Computed values

According to PBEsol, AlMo2 (I4/mcm, no. 140) has an elastic constant C33 of 355.2 GPa, an elastic constant C44 of 116.5 GPa, a Drude plasma energy (mean over directions) of 3.896 eV, a Drude plasma energy (in the basal plane) of 3.109 eV, a Drude plasma energy (along c) of 5.119 eV and a resistivity times mean free path, ρλ (mean over directions) of 11.77 10⁻¹⁶ Ω m².
At the rVV10 level, ZrY2N2 (R-3m, no. 166) shows an elastic constant C33 of 216.7 GPa, an elastic constant C44 of 7.95 GPa and a Poisson's ratio (Hill average) of 0.355.
At the HSE06 level, Ti7NbC4 (R3m) shows an elastic constant C33 of 336.9 GPa, an elastic constant C44 of 66.68 GPa, a Poisson's ratio (Hill average) of 0.298, a longitudinal speed of sound in a polycrystal of 7.203 km/s, a transverse speed of sound in a polycrystal of 3.863 km/s and an elastic Debye temperature of 542.3 K.
At the PBEsol level, LaRhBN (P4/nmm) shows an elastic constant C33 of 318.4 GPa, an elastic constant C44 of 66.73 GPa, a Poisson's ratio (Hill average) of 0.321, a longitudinal speed of sound in a polycrystal of 5.874 km/s, a transverse speed of sound in a polycrystal of 3.016 km/s and an elastic Debye temperature of 420.1 K.
According to PBEsol, SnCaAg2S4 (I-42m, no. 121) has an elastic constant C33 of 48.90 GPa, an elastic constant C44 of 13.69 GPa and a Poisson's ratio (Hill average) of 0.426.
When Ru2SrAs2 (I4/mmm) is measured, the Debye temperature is 271 K (ThCr2Si2-type tetragonal, ceramic, calorimetric, low-temperature heat capacity). According to PBEsol, Ru2SrAs2 (I4/mmm, no. 139) has an elastic constant C33 of 63.55 GPa, an elastic constant C44 of 42.40 GPa, a Poisson's ratio (Hill average) of 0.253, a longitudinal speed of sound in a polycrystal of 4.351 km/s, a transverse speed of sound in a polycrystal of 2.501 km/s and an elastic Debye temperature of 309.4 K.
According to PBEsol, Ag4LiBr5 (I4/m, no. 87) has an elastic constant C33 of 71.08 GPa, an elastic constant C44 of 8.31 GPa, a Poisson's ratio (Hill average) of 0.386, a longitudinal speed of sound in a polycrystal of 3.137 km/s, a transverse speed of sound in a polycrystal of 1.353 km/s and an elastic Debye temperature of 161.2 K.
According to BEEF-vdW, Ag3Pt2Sr (P6/mmm, no. 191) has an elastic constant C33 of 156.3 GPa, an elastic constant C44 of 34.69 GPa, a Poisson's ratio (Hill average) of 0.319, a longitudinal speed of sound in a polycrystal of 3.467 km/s, a transverse speed of sound in a polycrystal of 1.787 km/s and an elastic Debye temperature of 214.6 K.
At the r2SCAN level, Hg2CuBS4 (I-4, no. 82) shows an elastic constant C33 of 96.40 GPa, an elastic constant C44 of 39.51 GPa, a Poisson's ratio (Hill average) of 0.336, a longitudinal speed of sound in a polycrystal of 4.306 km/s, a transverse speed of sound in a polycrystal of 2.141 km/s and an elastic Debye temperature of 266.8 K.
According to PBEsol, NbSi2C3 (I-4m2, no. 119) has an elastic constant C33 of 318.9 GPa, an elastic constant C44 of 79.17 GPa, a Drude plasma energy (mean over directions) of 3.326 eV, a Drude plasma energy (in the basal plane) of 3.753 eV, a Drude plasma energy (along c) of 2.241 eV and a resistivity times mean free path, ρλ (mean over directions) of 15.19 10⁻¹⁶ Ω m².
According to r2SCAN, NbSrNO2 (P4mm, no. 99) has an elastic constant C33 of 62.35 GPa, an elastic constant C44 of 71.30 GPa, a Poisson's ratio (Hill average) of 0.258, a longitudinal speed of sound in a polycrystal of 5.521 km/s, a transverse speed of sound in a polycrystal of 3.155 km/s and an elastic Debye temperature of 433.0 K.
According to PBEsol, MoTi5C3N3 (P3m1, no. 156) has an elastic constant C33 of 535.9 GPa, an elastic constant C44 of 211.7 GPa, a Poisson's ratio (Hill average) of 0.224, a longitudinal speed of sound in a polycrystal of 9.735 km/s, a transverse speed of sound in a polycrystal of 5.808 km/s and an elastic Debye temperature of 898.8 K.
According to r2SCAN, BiHgAgF6 (P3, no. 143) has an elastic constant C33 of 125.9 GPa, an elastic constant C44 of 21.67 GPa, a Poisson's ratio (Hill average) of 0.388, a longitudinal speed of sound in a polycrystal of 3.891 km/s, a transverse speed of sound in a polycrystal of 1.665 km/s and an elastic Debye temperature of 234.9 K.
According to PBEsol, HfYGe (P4/nmm, no. 129) has an elastic constant C33 of 184.2 GPa, an elastic constant C44 of 49.70 GPa, a Poisson's ratio (Hill average) of 0.280, a longitudinal speed of sound in a polycrystal of 4.278 km/s, a transverse speed of sound in a polycrystal of 2.365 km/s and an elastic Debye temperature of 279.5 K.
According to PBEsol, Ca2RbCsSb2 (P4mm, no. 99) has an elastic constant C33 of 29.02 GPa, an elastic constant C44 of 5.81 GPa, a Poisson's ratio (Hill average) of 0.287, a longitudinal speed of sound in a polycrystal of 2.917 km/s, a transverse speed of sound in a polycrystal of 1.594 km/s and an elastic Debye temperature of 153.6 K.
At the PBEsol level, WTa5N6 (P-6, no. 174) shows an elastic constant C33 of 668.0 GPa, an elastic constant C44 of 185.3 GPa, a Poisson's ratio (Hill average) of 0.282, a longitudinal speed of sound in a polycrystal of 6.184 km/s, a transverse speed of sound in a polycrystal of 3.406 km/s and an elastic Debye temperature of 506.3 K.
According to PBEsol, Cu4Si (I4/m, no. 87) has an elastic constant C33 of 209.6 GPa, an elastic constant C44 of 81.77 GPa, a Poisson's ratio (Hill average) of 0.351, a longitudinal speed of sound in a polycrystal of 5.443 km/s, a transverse speed of sound in a polycrystal of 2.604 km/s and an elastic Debye temperature of 386.7 K.
According to PBEsol, CuCa2O4 (I4/mmm, no. 139) has an elastic constant C33 of 281.7 GPa, an elastic constant C44 of 63.01 GPa, a Poisson's ratio (Hill average) of 0.282, a longitudinal speed of sound in a polycrystal of 7.224 km/s, a transverse speed of sound in a polycrystal of 3.979 km/s and an elastic Debye temperature of 585.0 K.
At the rVV10 level, Tl2MgTe4 (R-3m, no. 166) shows an elastic constant C33 of 53.10 GPa, an elastic constant C44 of 7.03 GPa and a Poisson's ratio (Hill average) of 0.347.
According to PBEsol, Ti3ZnO (P63/mmc) has an elastic constant C33 of 249.8 GPa, an elastic constant C44 of 35.89 GPa, a Poisson's ratio (Hill average) of 0.334, a longitudinal speed of sound in a polycrystal of 6.293 km/s, a transverse speed of sound in a polycrystal of 3.146 km/s and an elastic Debye temperature of 443.5 K.
At the PBEsol level, In3Sc2GaN6 (P3m1, no. 156) shows an elastic constant C33 of 374.3 GPa, an elastic constant C44 of 92.65 GPa, a Poisson's ratio (Hill average) of 0.273, a longitudinal speed of sound in a polycrystal of 6.907 km/s, a transverse speed of sound in a polycrystal of 3.860 km/s and an elastic Debye temperature of 565.8 K.
According to PBEsol, Ag3PdLa4 (P4/mmm, no. 123) has an elastic constant C33 of 74.24 GPa, an elastic constant C44 of 17.06 GPa, a Poisson's ratio (Hill average) of 0.401, a longitudinal speed of sound in a polycrystal of 3.164 km/s, a transverse speed of sound in a polycrystal of 1.288 km/s and an elastic Debye temperature of 147.2 K.
According to HSE06, Ru2Al2Ge (P-3m1) has an elastic constant C33 of 325.7 GPa, an elastic constant C44 of 71.40 GPa, a Poisson's ratio (Hill average) of 0.325, a longitudinal speed of sound in a polycrystal of 6.217 km/s, a transverse speed of sound in a polycrystal of 3.166 km/s and an elastic Debye temperature of 426.2 K.
At the HSE06 level, Zn2MgSrGe2 (P-3m1, no. 164) shows an elastic constant C33 of 59.07 GPa, an elastic constant C44 of 26.80 GPa, a Poisson's ratio (Hill average) of 0.294, a longitudinal speed of sound in a polycrystal of 4.137 km/s, a transverse speed of sound in a polycrystal of 2.233 km/s and an elastic Debye temperature of 268.4 K.
At the PBEsol level, Nb2VC2 (R-3m, no. 166) shows an elastic constant C33 of 454.3 GPa, an elastic constant C44 of 116.8 GPa, a Drude plasma energy (mean over directions) of 4.732 eV, a Drude plasma energy (in the basal plane) of 4.583 eV, a Drude plasma energy (along c) of 5.019 eV and a resistivity times mean free path, ρλ (mean over directions) of 12.41 10⁻¹⁶ Ω m².
According to PBEsol, CuAu2Ta (P4mm, no. 99) has an elastic constant C33 of 215.2 GPa, an elastic constant C44 of 72.80 GPa, a Drude plasma energy (mean over directions) of 6.003 eV, a Drude plasma energy (in the basal plane) of 6.665 eV, a Drude plasma energy (along c) of 4.390 eV and a resistivity times mean free path, ρλ (mean over directions) of 8.726 10⁻¹⁶ Ω m².
According to r2SCAN, ZrSn2O6 (P-31m) has an elastic constant C33 of 236.5 GPa, an elastic constant C44 of 133.7 GPa, a Poisson's ratio (Hill average) of 0.284, a longitudinal speed of sound in a polycrystal of 7.271 km/s, a transverse speed of sound in a polycrystal of 3.991 km/s and an elastic Debye temperature of 574.4 K.
At the PBEsol level, W2ScSi2 (P4/mbm, no. 127) shows an elastic constant C33 of 322.2 GPa, an elastic constant C44 of 123.4 GPa, a Poisson's ratio (Hill average) of 0.286, a longitudinal speed of sound in a polycrystal of 5.597 km/s, a transverse speed of sound in a polycrystal of 3.065 km/s and an elastic Debye temperature of 411.6 K.
According to PBEsol, AlCa2O4 (I4/mmm, no. 139) has an elastic constant C33 of 252.9 GPa, an elastic constant C44 of 56.39 GPa, a Poisson's ratio (Hill average) of 0.299, a longitudinal speed of sound in a polycrystal of 7.955 km/s, a transverse speed of sound in a polycrystal of 4.262 km/s and an elastic Debye temperature of 630.5 K.
At the PBE0+SOC level, WBaS4 (I4_1/a, no. 88) shows an elastic constant C33 of 38.28 GPa, an elastic constant C44 of 8.56 GPa, a Poisson's ratio (Hill average) of 0.407, a longitudinal speed of sound in a polycrystal of 2.956 km/s, a transverse speed of sound in a polycrystal of 1.170 km/s and an elastic Debye temperature of 128.6 K.
According to PBEsol, AgMg2InO4 (I-42m) has an elastic constant C33 of 138.3 GPa, an elastic constant C44 of 35.31 GPa, a Poisson's ratio (Hill average) of 0.395, a longitudinal speed of sound in a polycrystal of 5.311 km/s, a transverse speed of sound in a polycrystal of 2.214 km/s and an elastic Debye temperature of 311.1 K.
At the PBEsol level, GaAu6Hf (P4/mmm, no. 123) shows an elastic constant C33 of 160.1 GPa, an elastic constant C44 of 34.13 GPa, a Poisson's ratio (Hill average) of 0.450, a longitudinal speed of sound in a polycrystal of 3.164 km/s, a transverse speed of sound in a polycrystal of 0.954 km/s and an elastic Debye temperature of 124.8 K.